DFT results

rhombohedral lithium ferrite (LiFe5O8) [R3m] by HSE06 → largest site-resolved magnetic moment 4.00 μB, μ_0M_s 0.80 T, energy gain of the FM state over the most stable alternative spin configuration -189 meV per magnetic atom [observed: LiFe5O8 (P4332): saturation magnetisation 0.39 T (saturation)]
VClF2 [Ima2] by r2SCAN+U → largest site-resolved magnetic moment 1.51 μB, μ_0M_s 0.00 T, energy gain of the FM state over the most stable alternative spin configuration -1.4 meV per magnetic atom
pyrite-type nickel disulfide by r²SCAN → largest site-resolved magnetic moment 1.31 μB, μ_0M_s 0.00 T, energy gain of the FM state over the most stable alternative spin configuration -90 meV per magnetic atom [observed: ordered moment 1.17 μB (for Ni, 4.2 K, neutron powder diffraction)]
calcite-type nickel carbonate by PBE → largest site-resolved magnetic moment 1.55 μB, μ_0M_s 0.00 T, energy gain of the FM state over the most stable alternative spin configuration -31 meV per magnetic atom [observed: ordered moment 1.9 μB (for Ni, at 4.5 K, by neutron diffraction, on a powder)]
rhombohedral Pb2NiMnO6 [R3] by r2SCAN+U → largest site-resolved magnetic moment 2.68 μB, μ_0M_s 0.49 T, energy gain of the FM state over the most stable alternative spin configuration 3 meV per magnetic atom
Ca6OsGa2 [Immm] by r²SCAN → largest site-resolved magnetic moment 0.14 μB, μ_0M_s 0.05 T, Fermi-level spin polarization magnitude 23 %, energy gain of the FM state over the most stable alternative spin configuration 60.1 meV per magnetic atom
LiLa2Rh2 [P4/mbm] by r2SCAN+rVV10 (remark: the magnetic order is undecided) → largest site-resolved magnetic moment 0.05 μB, μ_0M_s 0.04 T, Fermi-level spin polarization magnitude 6 %, energy gain of the FM state over the most stable alternative spin configuration 3 meV per magnetic atom
tetragonal MgMn2GeN [P4/mmm] by r²SCAN → largest site-resolved magnetic moment 3.44 μB, μ_0M_s 0.00 T, Fermi-level spin polarization magnitude 0.0 %, energy gain of the FM state over the most stable alternative spin configuration -146 meV per magnetic atom
HfFe4P2 [P42/mnm] by r²SCAN → largest site-resolved magnetic moment 2.42 μB, μ_0M_s 1.21 T, Fermi-level spin polarization magnitude 44 %, energy gain of the FM state over the most stable alternative spin configuration 40 meV per magnetic atom
tetragonal VBrCl [I4_1md] by r2SCAN+U → largest site-resolved magnetic moment 2.51 μB, μ_0M_s 0.00 T, energy gain of the FM state over the most stable alternative spin configuration -15.2 meV per magnetic atom
Y3Np2Au2In4 [Pbam] by PBEsol → largest site-resolved magnetic moment 2.18 μB, μ_0M_s 0.00 T, Fermi-level spin polarization magnitude 0.0 %, energy gain of the FM state over the most stable alternative spin configuration -30 meV per magnetic atom
ZnMn2(BO3)2 [P21212] by r²SCAN → largest site-resolved magnetic moment 4.19 μB, μ_0M_s 0.00 T, energy gain of the FM state over the most stable alternative spin configuration -23 meV per magnetic atom
tetragonal K2CrF5 [P4/mmm] by r2SCAN+U+rVV10 → largest site-resolved magnetic moment 2.37 μB, μ_0M_s 0.00 T, energy gain of the FM state over the most stable alternative spin configuration -15 meV per magnetic atom
tetragonal CoMnN2 [I-42d] by r²SCAN → largest site-resolved magnetic moment 2.22 μB, μ_0M_s 0.00 T, Fermi-level spin polarization magnitude 97 %
tetragonal BaLaNiRuO6 [I-4] by r²SCAN → largest site-resolved magnetic moment 1.63 μB, μ_0M_s 0.00 T, energy gain of the FM state over the most stable alternative spin configuration -11 meV per magnetic atom
tetragonal Li2MnGe [P4/nmm] by PBE → largest site-resolved magnetic moment 3.30 μB, μ_0M_s 0.00 T, Fermi-level spin polarization magnitude 0.0 %, energy gain of the FM state over the most stable alternative spin configuration -193 meV per magnetic atom
tetragonal CsCoFeO4 [I-4] by r2SCAN+rVV10 → largest site-resolved magnetic moment 3.73 μB, μ_0M_s 0.84 T
tetragonal GdMg4Cu2Au2 [I4/mmm] by r²SCAN → largest site-resolved magnetic moment 7.21 μB, μ_0M_s 0.00 T, Fermi-level spin polarization magnitude 0.0 %, energy gain of the FM state over the most stable alternative spin configuration -7 meV per magnetic atom
GdTa4C5 [I4/m] by r²SCAN → largest site-resolved magnetic moment 6.77 μB, μ_0M_s 0.00 T, Fermi-level spin polarization magnitude 0.0 %, energy gain of the FM state over the most stable alternative spin configuration -5 meV per magnetic atom
orthorhombic CeYSc2O6 [Pmn2_1] by r2SCAN+U (remark: the magnetic order is undecided) → largest site-resolved magnetic moment 0.92 μB, μ_0M_s 0.00 T, energy gain of the FM state over the most stable alternative spin configuration 0.0 meV per magnetic atom
monoclinic Fe2O3(OH) [C2/m] by r2SCAN+rVV10 → largest site-resolved magnetic moment 3.76 μB, μ_0M_s 0.00 T, Fermi-level spin polarization magnitude 89 %, energy gain of the FM state over the most stable alternative spin configuration -173 meV per magnetic atom
trigonal Rb2Ba2V3F12 [P-3] by r2SCAN+rVV10 → largest site-resolved magnetic moment 2.11 μB, μ_0M_s 0.00 T, energy gain of the FM state over the most stable alternative spin configuration -159.8 meV per magnetic atom
orthorhombic Cr2VWO8 [Immm] by r2SCAN+U → largest site-resolved magnetic moment 2.40 μB, μ_0M_s 0.66 T, energy gain of the FM state over the most stable alternative spin configuration 3 meV per magnetic atom
face-centered cubic nickel by r²SCAN → largest site-resolved magnetic moment 0.81 μB, μ_0M_s 0.82 T, Fermi-level spin polarization magnitude 76 %, energy gain of the FM state over the most stable alternative spin configuration 92.3 meV per magnetic atom [observed: ordered moment 0.62 μB (for Ni, neutron scattering), saturation magnetisation 0.641 T (fcc, 0 K, bulk)]
tetragonal ZrMnGeH [P4/nmm] by r²SCAN → largest site-resolved magnetic moment 2.55 μB, μ_0M_s 0.55 T, Fermi-level spin polarization magnitude 3 %, energy gain of the FM state over the most stable alternative spin configuration 35 meV per magnetic atom
Mn2CoAs2 [Ibam] by r²SCAN → largest site-resolved magnetic moment 3.99 μB, μ_0M_s 1.02 T, Fermi-level spin polarization magnitude 86 %, energy gain of the FM state over the most stable alternative spin configuration 30 meV per magnetic atom
Cs2Mn3S4 [Ibam] by r2SCAN+rVV10 → largest site-resolved magnetic moment 4.10 μB, μ_0M_s 0.00 T, energy gain of the FM state over the most stable alternative spin configuration -294 meV per magnetic atom
tetragonal Tl2AgFeBr6 [I4/m] by r2SCAN+rVV10 → largest site-resolved magnetic moment 3.86 μB, μ_0M_s 0.00 T, energy gain of the FM state over the most stable alternative spin configuration -65 meV per magnetic atom
clinopyroxene MgFeSi2O6 [C2/c] by r2SCAN+U → largest site-resolved magnetic moment 3.48 μB, μ_0M_s 0.00 T, energy gain of the FM state over the most stable alternative spin configuration -2 meV per magnetic atom
trigonal Na2Co3Sb2O7 [P3] by r2SCAN+U → largest site-resolved magnetic moment 2.46 μB, μ_0M_s 0.00 T, energy gain of the FM state over the most stable alternative spin configuration -36 meV per magnetic atom
tetragonal EuICl [P4/nmm] by r2SCAN+rVV10 → largest site-resolved magnetic moment 6.89 μB, μ_0M_s 0.90 T, energy gain of the FM state over the most stable alternative spin configuration 1 meV per magnetic atom
CsCl-type HfCo by PBE → largest site-resolved magnetic moment 1.06 μB, μ_0M_s 0.34 T, Fermi-level spin polarization magnitude 29 %, energy gain of the FM state over the most stable alternative spin configuration 27.3 meV per magnetic atom